LDA run on VOCl [Pmmn] (remark: doubtful: it relaxed to a cell whose proportions differ from the given one's by over 8%) finished: volume per atom = 15 A^3/atom [observed: volume 16.44 Å³/atom (diffraction)]
HSE06@PBE run on monoclinic Ge2MgN4Pb [Cm], under 10 GPa pressure finished: calculated Eg^dir = 2.357 eV
LDA run on monoclinic N3NbTi2 [C2/m] finished: density of states within about 0.4 eV of the Fermi energy = 0.438 states/eV per atom
r2SCAN run on KLaHfTiO6 [F-43m], at 6 GPa finished: a-axis length = 7.919 angstrom, ρ_calc = 6.693 g/cm³, mean NN distance = 2.115 angstrom, distance from potassium to the closest atom in its first coordination shell = 2.800 angstrom, longest K bond length in the first coordination shell = 2.800 angstrom, relative volume variation = -2.908 %
revPBE run on rhombohedral AuPd [R-3m], (0001)-plane biaxial strain: +0.75% finished: density of states within about 0.2 eV of the Fermi energy = 0.633 states/eV per atom, ⟨vF⟩ = 5.014 10⁵ m/s, strain energy Es = 1.344 meV/atom, direction-averaged in-plane stress σip (positive for tension) = 1.466 GPa
PBEsol run on monoclinic Ag5CuSb2 [Pm] finished: ρ_calc = 9.774 g/cm³, mean NN distance = 2.848 angstrom, a-axis length = 5.193 angstrom, b lattice parameter = 4.706 angstrom, c-axis lattice parameter = 5.886 angstrom, lattice angle β of the conventional cell = 91.03 deg
rev-vdW-DF2 run on orthorhombic ordered TlCl0.5I0.5 [Amm2] finished: formation enthalpy = -0.9 eV/atom
PET-MAD-S 1.6+D3(BJ) (machine-learned potential) run on InScN2 [R3m] finished: lowest optical-branch frequency at the BZ center (negative for an imaginary mode) = 106.3 cm^-1